Ni₃CoSi₈ (Pmmm), +1% (001) biaxial strain
functional: DFT-r2SCAN
theoretical band gap: 0.00 eV

1T-hafnium(IV) sulfide (P3̄m1), ε_[11̄00] = +1%, uniaxial
functional: HSE06@PBE
theoretical band gap: 1.75 eV
expt.: unstrained HfS2 (P-3m1): band gap = 1.9 eV

ordered Si₀.₅Ge₀.₁₂₅Sn₀.₃₇₅ (R3m), -1.6% (0001) biaxial strain
functional: DFT-r2SCAN
theoretical band gap: 0.00 eV

ordered ZnS₀.₅Se₀.₅ (R3m)
functional: GLLB-SC
theoretical band gap: 2.62 eV

MgO (magnesium monoxide), uniaxial strain ∥ [111]: +3%, transverse dimensions constant
functional: GW (G0W0@LDA)
theoretical band gap: 7.06 eV
expt.: unstrained MgO (rock salt, Fm-3m): band gap = 7.7 eV

M'-YTaO4 (P2/c), +0.8% biaxial strain in the (001) plane
functional: HSE06@PBE
theoretical band gap: 5.96 eV
expt.: YTaO4 (P2/c): optical gap = 5.1 eV (at an unstated temperature, from absorption and luminescence, on a powder)

ordered Sc₀.₅In₀.₅N (R3̄m)
functional: PBE0+D3(BJ)-ATM
theoretical band gap: 3.75 eV

Ga₂La₃Lu₃O₁₀ (Fmm2)
functional: DFT-PBEsol
theoretical band gap: 0.71 eV

ordered AlTe₀.₂₅Se₀.₅S₀.₂₅ (P3m1)
functional: HSE06@PBE
theoretical band gap: 1.18 eV

GeSb₂Se₂Te₂, isolated sheet, uniaxially strained by +0.75% along a shortest lattice vector
functional: DFT (LDA)
theoretical band gap: 0.26 eV

NbN (niobium(III) nitride) (I4₁md), +2% (100) biaxial strain
functional: DFT-PBE
theoretical band gap: 0.28 eV
expt.: unstrained NbN (δ, cubic, Fm-3m): band gap = 0 eV (a metal, no gap)

rutile SnO2 (P42/mnm), +1.2% shear strain between [001] and [100]
functional: DFT-PBEsol
theoretical band gap: 0.88 eV
expt.: unstrained SnO2 (P42/mnm): band gap = 3.5 eV (approximate)

PbFCl (P6₃/mmc), ε_[0001] = -1%, uniaxial
functional: DFT-HSE06
theoretical band gap: 4.52 eV
expt.: unstrained PbFCl (P4/nmm): optical gap = 4.59 eV (single crystal, transmission edge)

InAlS3 (Cm)
functional: B3LYP
theoretical band gap: 2.33 eV

AlGa₂As₃ (P3m1)
functional: GW (G0W0@PBE)
theoretical band gap: 1.44 eV

La3Re2O10 (C2/m)
functional: DFT-PBE
theoretical band gap: 0.00 eV